Simulation summary

Ag3 Al6 Au5 [No. 38], pressurized to 5 GPa | EAM (force field) | volume 16.6 Å³ per atom
ordered Hf0.5Ti1.5CSe [No. 156] | PET-OMat-S (machine-learned potential) (remark: without LO-TO splitting) | top optical phonon 584 cm⁻¹
As2 F2 O6 Ti1 [No. 164], fixed TiP2O6F2 cell | vdW-DF-cx | calculated band gap 2.56 eV
Al1 Co1 Nb1 Ni1 [No. 216] | DFT (r2SCAN) (remark: doubtful) | volume 13.2 Å³ per atom
Bi1 I1 [No. 221] | rev-vdW-DF2 | energy of formation -0.02 eV per atom [lab value: Bi1 I1 (C2/m): formation enthalpy = -13.33 kcal/mol (298 K)]
C6H6GaIO2 [No. 2] | HSE06+D3 | density 2.458 g/cm³ | mean distance to the nearest neighbour 1.205 Å | lattice constant a 5.212 Å | lattice constant b 7.906 Å | lattice constant c 10.38 Å | mean distance from the Ga site to its 2 nearest neighbours 1.780 Å
Hg2 Mg2 Sr1 [No. 139] | DFT (r2SCAN) | density of states within about 0.2 eV of the Fermi level 0.522 states/eV per atom | elastic constant C11 38.15 GPa | elastic constant C12 44.86 GPa | elastic constant C13 37.78 GPa | elastic constant C33 65.37 GPa | elastic constant C44 21.84 GPa
ScAuAg [I4mm] | DFT (r2SCAN) | calculated band gap 0.00 eV
Hf1 S8 W2 [No. 164] | r2SCAN+D3(BJ) | energy of formation -0.67 eV per atom
Bi1 Mn2 Na3 O6 [No. 12] | r2SCAN-L | net moment 0.00 μB per atom
Lu2 O2 Sc1 [No. 139] | SOGGA | volume 21.1 Å³ per atom
Co1 Fe1 Mn1 Ni1 [No. 160], +1.5% equibiaxial strain in (0001) | PET-OMat-S (machine-learned potential) | volume 11.1 Å³ per atom
Hf1 N7 Zr6 [No. 166], pressurized to 12 GPa | DFT (PBEsol) | volume 11.3 Å³ per atom
Cl4 Cs1 K2 Tl1 [No. 10], (010)-plane biaxial strain: +1.5%, cell clamped out of plane | DFT (PBEsol) | onset of strong absorption (10 per μm) 4.463 eV | reflectance at 589 nm 8.624 % | refractive index at 589 nm 1.831 | extinction coefficient at 589 nm 0.000 | refractive index at 193 nm 1.577 | extinction coefficient at 193 nm 0.686
rock-salt TaC [No. 225], uniaxial strain ε = +1.6% along [110] | DFT (PBEsol) | volume 11.0 Å³ per atom [lab value: unstrained TaC (Fm-3m): volume = 11.04 Å³/atom (diffraction)]
S3 Zr2 [No. 12], uniaxially strained by -2.25% along [100], zero transverse strain | DFT (r2SCAN) | density of states within about 0.2 eV of the Fermi level 0.454 states/eV per atom | energy relative to the unstrained cell 5.485 meV/atom | uniaxial stress, positive in tension -3.835 GPa
Ni1 Rh4 Si2 [No. 166] | DFT (r2SCAN) | lattice constant a 4.034 Å | lattice constant c 19.74 Å | density 9.426 g/cm³ | mean distance to the nearest neighbour 2.437 Å
Re1 Se4 Zr1 [No. 65] | rMS-RPBEl | net moment 0.21 μB per atom
Ca2MgRhO6 [R-3], -3.6% biaxial strain in the (0001) plane, other dimensions held | DFT (r2SCAN) (remark: not the ground state) | mean distance to the nearest neighbour 1.968 Å | shortest distance from Ca to its first shell of neighbours 2.266 Å | longest distance from Ca to its first shell of neighbours 2.266 Å
As1 S2 [No. 164] | rev-vdW-DF2 | elastic constant C13 13.42 GPa | elastic constant C33 38.17 GPa | elastic constant C44 7.87 GPa | Poisson's ratio (Hill average) 0.309
Al1 Au1 B4 [No. 191] | hybrid DFT (HSE06) | calculated band gap 0.00 eV
Al2 B2 In3 N7 [No. 107] | v2-sregTM | density of states within about 0.4 eV of the Fermi level 0.146 states/eV per atom
MgPd4Ag4 [I4/mmm], +1.5% biaxial strain in the (110) plane | DFT (r2SCAN) | strain normal to the (110) plane -2.154 %
Zr3Ga4 [Immm] | DFT (r2SCAN) | lattice constant a 3.823 Å | lattice constant b 3.910 Å | lattice constant c 17.46 Å | density 7.028 g/cm³ | mean distance to the nearest neighbour 2.589 Å